At the r2SCAN+U level, HoMnTeO6 (C2/c) shows a cell volume per atom of 12.3 Å^3/atom.
As measured, TiSb2 (I4/mcm) has a volume of 21.42 Å³/atom (293 K, diffraction). According to r²SCAN, TiSb2 (I4/mcm) has a cell volume per atom of 21.7 Å^3/atom.
According to r2SCAN+rVV10, Ra2GeTe2Se2 (P21/m) has a cell volume per atom of 35.7 Å^3/atom.
According to r²SCAN, ScPtCuAl (F-43m) has a cell volume per atom of 15.4 Å^3/atom.
At the r2SCAN+rVV10 level, K3PaU2Te6 (C2/m) shows a cell volume per atom of 36.0 Å^3/atom.
According to r²SCAN, IrGaAl2 (Cmcm) has a cell volume per atom of 16.1 Å^3/atom.
At the r²SCAN level, SrTiGe3 (P63/mmc) shows a cell volume per atom of 21.0 Å^3/atom.
According to r2SCAN+U, Ni7(PO4)6 (C2/m) has a cell volume per atom of 12.3 Å^3/atom.
At the r²SCAN level, NbV5Ru4 (P4/mmm) shows a cell volume per atom of 13.8 Å^3/atom.
Experiment gives Hg (P21/c) a volume of 45.13 Å³/atom (diffraction). At the r²SCAN level, Hg (Cmmm) shows a cell volume per atom of 26.4 Å^3/atom.
At the r²SCAN level, K6MgO4 (P63mc) shows a cell volume per atom of 18.5 Å^3/atom.
According to r2SCAN+U, NiSe2O5 (Pbcn) has a cell volume per atom of 13.2 Å^3/atom.
At the r²SCAN level, Ca3InO (P63/mmc) shows a cell volume per atom of 23.9 Å^3/atom.
According to r²SCAN, Y2Pd3AuSi4 (P-4m2) has a cell volume per atom of 17.4 Å^3/atom.
When Ti2O(PO4)2 (P-1) is measured, the volume is 14.88 Å³/atom (diffraction). According to r²SCAN, Ti2O(PO4)2 (P-1) has a cell volume per atom of 15.3 Å^3/atom.
According to r2SCAN+rVV10, KNbPSe5 (C2/m) has a cell volume per atom of 27.8 Å^3/atom.
At the r²SCAN level, Hf4VRu5 (P4/mmm) shows a cell volume per atom of 16.2 Å^3/atom.
According to r²SCAN, Ba3AuSi2 (P21/c) has a cell volume per atom of 33.1 Å^3/atom.
According to r²SCAN, Sc4Pd3Pt2 (C2/m) has a cell volume per atom of 17.3 Å^3/atom.
At the r²SCAN level, CrPd6Ga (P4/mmm) shows a cell volume per atom of 14.7 Å^3/atom.
At the r²SCAN level, AgAlSiO4 (R3c) shows a cell volume per atom of 18.1 Å^3/atom.
At the r²SCAN level, CuRhSe2 (R-3m) shows a cell volume per atom of 21.1 Å^3/atom.
According to r²SCAN, MgFe3B4 (Cmcm) has a cell volume per atom of 8.8 Å^3/atom.
According to r²SCAN, TlIn2F4 (P1) has a cell volume per atom of 18.9 Å^3/atom.